Simulation summary

According to r2SCAN meta-GGA, interstitial He in Zr4AlC2 (Cmcm) has a binding energy E$_{b}$ of one inserted He atom of -2.12 eV, an effective volume of one added helium atom of 2.2 Å^3 and a change in total magnetic moment of the cell on adding one He atom of 0.00 μB.
At the r²SCAN+rVV10 level, yttrium scandium antimonide (YSc$_{2}$Sb) (#86) shows a max. atomic moment of 0.28 μB, a magnetic polarization J of 0.10 T, an abs(P(E$_{F}$)) of 18 % and a FM stabilisation energy against the most favourable competing order of 5 meV per magnetic atom.
At the r2SCAN meta-GGA level, Ir16GaSi15 (Cm) shows an incompressibility of 221 GPa.
According to r2SCAN meta-GGA, interstitial Li in inverse spinel Zn2SnO4 (Imma) has an effective volume of one added lithium atom of 11.3 Å^3 and a change in total magnetic moment of the cell on adding one Li atom of 0.00 μB.
According to r²SCAN+rVV10, Pb$_{4}$(CO$_{3}$)Cl$_{6}$·H$_{2}$O (#11) has a V/N of 19 Å³/atom. Experiment gives Pb4(CO3)Cl6·H2O (P21/m) a volume of 18.94 Å³/atom (diffraction).
At the r2SCAN meta-GGA level, Ag$_{9}$Ge$_{2}$O$_{8}$(NO$_{3}$) (#1) shows a G of 13 GPa and a Young's modulus E of 38 GPa.
According to r2SCAN meta-GGA, the L10 PtZn (102) surface has a vacuum work function of 4.6 eV.
At the HSE06 hybrid DFT level, copper molybdenum bromide (Cu$_{2}$MoBr$_{6}$) (#148) shows a computed energy band gap of 0.3 eV.